Within SOGGA, barium disilicide (space group P4332) (+1.2% biaxial strain in the (001) plane) is found to have an atomic volume of 24.6 Å3/atom. When unstrained BaSi2 (P-3m1) is measured, the volume is 25.20 Å³/atom (diffraction).
Within r²SCAN, the Sc-Re-Ni compound ScReNi4 (space group F-43m) is found to have an atomic volume of 12.6 Å3/atom.
In2S2Te (space group I41md) was studied in r²SCAN, where its atomic volume equals 32.2 Å3/atom.
Within HSE06, PbBa2SiSe6 (space group C2) is found to have an atomic volume of 31.9 Å3/atom.
Zn2AcPAsN3 (space group Cm) was studied in r²SCAN, where its atomic volume equals 15.5 Å3/atom.
Within HSE12s, NaRbKAs (sodium rubidium potassium arsenide) (space group F-43m) is found to have an atomic volume of 33.8 Å3/atom.
Within LDA, the Pd-Rh-Ga compound PdRh2Ga3 (space group P4/mmm) is found to have an atomic volume of 13.5 Å3/atom.
Within SG4, Al3B3As4Sb2 (space group P3m1) (-0.75% biaxial strain in the (0001) plane) is found to have an atomic volume of 19.3 Å3/atom.
Within PBEsol, the Rh-Zn compound Rh3Zn (space group Pmmm) is found to have an atomic volume of 13.4 Å3/atom.
Within N12, KZnAs (potassium zinc arsenide) (space group P4/nmm) is found to have an atomic volume of 23.9 Å3/atom. In the lab, KZnAs (P63/mmc) shows a volume of 26.43 Å³/atom (diffraction).
Within N12, Al2BAs3 (space group P3m1) (-1% uniaxial strain along [0001]) is found to have an atomic volume of 19.2 Å3/atom.
CaPb2SnTe4 (space group P2/m) was studied in r²SCAN, where its atomic volume equals 33.8 Å3/atom.
HP-bismuth oxide (-0.8% biaxial strain in the (0001) plane) was studied in r2SCAN0+SOC, where its atomic volume equals 15.8 Å3/atom. Experiment gives unstrained Bi2O3 (P-421c) a volume of 16.91 Å³/atom (diffraction).
Within PBEsol, Tl2ZrF6 (thallium zirconium fluoride) (space group P-3m1) (at 2.5 GPa) is found to have an atomic volume of 16.0 Å3/atom.
the Hf-In compound Hf3In (space group Fmmm) was studied in HISS, where its atomic volume equals 22.0 Å3/atom.
Ga2MgGeN4 (space group I-42m) (-1% uniaxial strain along [001]) was studied in PBEsol, where its atomic volume equals 11.5 Å3/atom.